Computed values

compound, symmetry, system, method, result, measured
Sc2Se3, "R-3, rhombohedral", -, r²SCAN0, calculated band-gap energy 2.78 eV, Sc2Se3 (Fddd): band gap 2.13 eV
Ca2ZnSi, "Amm2, orthorhombic", -, r2SCAN, "electronic density of states near the Fermi level (within about 0.2 eV) 0.441 states/eV per atom; mean carrier speed at the Fermi energy 3.932 10⁵ m/s; unscreened plasma energy averaged over polarisation directions 2.781 eV; bulk resistivity × MFP, directional mean 29.01 10⁻¹⁶ Ω m²", -
Ir4CuAl3, "P4/mmm, tetragonal", -, PBEsol, single-crystal elastic constant C33 380.3 GPa; single-crystal elastic constant C44 143.9 GPa; polycrystalline Poisson's ratio ν (Hill average) 0.287; polycrystalline longitudinal elastic wave velocity v_l 5.375 km/s; polycrystalline shear wave velocity 2.937 km/s; θ_D from elastic constants 412.6 K, -
BaPdPO6, "P312, trigonal", -, PBEsol, calculated band-gap energy 0.00 eV, -
TiSi5C6, "P3m1, trigonal", -, r2SCAN, atomic volume 10.8 Å3/atom, -
chalcopyrite CdGeAs2, -, "+3% strain along [110], no Poisson relaxation", r2SCAN, frequency of the lowest Γ-point optical mode (negative values denote imaginary frequencies) 48.61 1/cm, -
YSn2N3, "P-3m1, trigonal", -, r²SCAN+SOC, atomic volume 14.4 Å3/atom, -
Cu2ZnSnS4, I-4, -, PET-OMAD-S (machine-learned potential), atomic volume 19.4 Å3/atom, "volume 20.02 Å³/atom (293 K, diffraction)"